Calculated properties

| Crystal | Symmetry | Theory | Volume [Å³/atom] | experimental value |
|---|---|---|---|---|
| Tm2Rh3In | P-3m1 | r2SCAN | 17.9 | - |
| monoclinic Ti4Ta2C5 | C2/m, No. 12 | r2SCAN | 11.4 | - |
| orthorhombic AuGa | Pnma, No. 62 | LDA | 16.9 | volume 17.14 Å³/atom (diffraction) |
| monoclinic CaMnF5 | C2/c, No. 15 | r²SCAN+U | 14.5 | CaMnF5 (P2/c): volume 14.28 Å³/atom (293 K, diffraction) |
| orthorhombic TiP2S6 | Fdd2, No. 43 | r²SCAN+rVV10 | 24.9 | volume 24.13 Å³/atom (diffraction) |
| hexagonal LaNbSi3 | P63/mmc, No. 194 | r2SCAN | 19.6 | - |
| tetragonal Y2BC2 | I4/mmm, No. 139 | r2SCAN | 14.5 | - |
| Hf6NiAl2 | Ama2 | r2SCAN | 19.5 | - |
| monoclinic Co2PS3 | P21, No. 4 | r2SCAN | 13.6 | - |
| trigonal Mg2ZnO3 | P-3m1, No. 164 | r²SCANh | 9.4 | - |
| rhombohedral SmAu3Al7 | R-3c, No. 167 | r2SCAN | 18.0 | volume 17.86 Å³/atom (diffraction) |
| cubic Mn3V2Si3O12 | Ia-3d, No. 230 | r²SCAN+U | 10.4 | volume 10.35 Å³/atom (diffraction) |